Calculations on Ga2TeS (R-3m) with r2SCAN meta-GGA yield a density of states within about 0.2 eV of the Fermi energy of 0.425 states/eV per atom and an average band velocity magnitude at EF of 8.510 10⁵ m/s.

With DFT (PBEsol), we obtain for TiGeSi (C2/c, #15) (biaxially strained by +1.6% in the (001) plane, cell otherwise fixed) a density of states within about 0.2 eV of the Fermi energy of 0.361 states/eV per atom, a strain energy Es of 6.359 meV atom⁻¹ and an average in-plane stress (tensile positive) of 4.786 GPa.

Calculations on ordered Hf0.6Zr0.4N (R-3m, #166) with optB88-vdW yield a density of states within about 0.2 eV of the Fermi energy of 0.337 states/eV per atom.

With revPBE, we obtain for L10 NiFe (P4/mmm, #123) (+1% strain applied along the [001] axis) a density of states within about 0.2 eV of the Fermi energy of 0.654 states/eV per atom, an average band velocity magnitude at EF of 4.597 10⁵ m/s, a spin polarization near the Fermi level of -50.07 %, a largest single-site spin moment (m_max) of 2.696 μB, a strain energy Es of 0.860 meV atom⁻¹ and a uniaxial normal stress (compression negative) of 2.191 GPa. Experimentally, unstrained NiFe (alloy, Fm-3m) has an ordered moment of 2.6 μB (for Fe, neutron diffuse scattering).